Calculated properties

Compound, Space group, Functional, Result, experiment
Pt2LuBa, No. 31, DFT-r2SCAN, total magnetic moment per atom 0.00 μB per atom, -
SnPtLiNa, No. 216, DFT-r2SCAN, total magnetic moment per atom 0.00 μB per atom, -
"Si: silicon with 1 As and 3 Si added, in charge state +2, structure eb02e0", -, PBEsol, energy referenced to the starting point 0.50 eV, -
HfZrSe, P4/nmm, r2SCAN+rVV10, formation energy -0.90 eV/atom, -
Ni2LaP2, No. 139, DFT-r2SCAN, volume per atom 16.0 Å³/atom, volume 15.47 Å³/atom (diffraction)
Ac2BiI2, P-3m1, vdW-DF-cx, total magnetic moment per atom 0.00 μB per atom, -
Os2YB2, No. 70, DFT-PBEsol, density 11.38 g cm⁻³; electronic DOS g(E_F) 0.31 per eV per atom, -
Mn2ThGe2, No. 139, DFT-r2SCAN, formation energy -0.60 eV/atom, -
RuThC2, No. 38, r2SCANh, density 10.31 g cm⁻³, -
NaLaTe2, I41/amd, r2SCAN+rVV10, total magnetic moment per atom 0.00 μB per atom, -
paraelectric Nb2Bi2PbO9, -, r2SCAN+rVV10, volume per atom 13.3 Å³/atom, volume 13.78 Å³/atom (diffraction)
NiScP, No. 194, DFT-r2SCAN, formation energy -1.25 eV/atom, -